First-principles data

Q: What does GFN1-xTB (tight binding) give for ordered Ge0.25Si0.75 [P3m1] (remark: without LO-TO splitting)?
A: The highest-frequency Γ mode without LO–TO splitting is 445 cm^-1.
In experiments on Ge0.25Si0.75 (diamond-type random alloy, Fd-3m), the highest zone-centre phonon is 502 cm⁻¹ (film, 300 K, Raman scattering).

Q: What does GGA-PBEsol give for CoNi2Cu [C2/m] (+1% biaxial strain in the (001) plane)?
A: The atomic volume is 10.7 Å³ per atom.

Task: estimate the r2SCAN+rVV10 result for WVO4 [Cmmm] (biaxially strained by -1% in the (001) plane).
Answer: calculated bandgap energy 0.00 eV

Task: estimate the PET-OMat-S+D3(BJ) (machine-learned potential) result for SnPtS4 [P3m1] (-2.4% uniaxial deformation along [11-20]).
Answer: atomic volume 20.0 Å³ per atom

Q: What does PET-OMAD-S (machine-learned potential) give for antifluorite magnesium stannide (sheared by +1.5% between the [001] and [110] axes) (remark: without LO-TO splitting)?
A: The highest-frequency Γ mode without LO–TO splitting is 212 cm^-1.
Measurements on unstrained Mg2Sn (antifluorite, Fm-3m) find a highest zone-centre phonon of 221 cm⁻¹ (ceramic, 300 K, Raman spectroscopy).

Task: estimate the GGA-PBE result for LiAg2P [Fm-3m].
Answer: calculated bandgap energy 0.00 eV

Task: estimate the MACE-MPA-0+D3(BJ) (machine-learned potential) result for Hf3PtS3Se5 [P3m1].
Answer: lowest ω_opt(Γ) (< 0 if imaginary) 13.09 cm^-1

Q: What does GGA-PBE give for TaTi2C3 [Immm]?
A: The unit cell dimension a is 3.106 Å, the cell length b is 4.384 Å, the c lattice constant is 9.304 Å, the crystallographic density Dx is 8.199 g/cc and the mean distance to the closest neighbouring atom is 2.180 Å.

Q: What does SevenNet-0 (machine-learned potential) give for MnFePtCo5 [Pmmm] (remark: without LO-TO splitting)?
A: The highest-frequency Γ mode without LO–TO splitting is 214 cm^-1.

Task: estimate the GGA-PBEsol result for Sc2AlGaN4 [Cm].
Answer: lowest ω_opt(Γ) (< 0 if imaginary) 133.9 cm^-1 and ⟨ε∞⟩ 8.689

Task: estimate the GGA-PBEsol result for MnCoSn2 [P2/m].
Answer: crystallographic density Dx 8.442 g/cc, mean distance to the closest neighbouring atom 2.597 Å, unit cell dimension a 5.237 Å, cell length b 4.352 Å, c lattice constant 9.097 Å and angle between the a and c axes of the conventional cell 91.24 °

Q: What does rSCAN give for ScAl3O6 [Pm] (cell parameters taken from GaAl3O6)?
A: The hole effective mass (harmonic mean over directions) is 0.864 m0.

Q: What does PET-MAD-S 1.6 (machine-learned potential) give for rock-salt silicon carbide [Fm-3m]?
A: The ΔE (vs. P3m1 phase) is 795.8 meV per atom.

Task: estimate the GGA-PBEsol result for Nb3Ga [Pm-3n] (cell parameters taken from V3Ga).
Answer: mean density of states in a window of roughly ±0.2 eV centred on EF 0.987 states/eV per atom

Q: What does MACE-MPA-0 (machine-learned potential) give for ordered Si2.5Ge0.5Sb4 [Pm] (+1% uniaxial deformation along [100])?
A: The atomic volume is 32.6 Å³ per atom.

Q: What does vdW-DF give for CaHfAu8Sb4 [C2/m]?
A: The atomic volume is 22.9 Å³ per atom.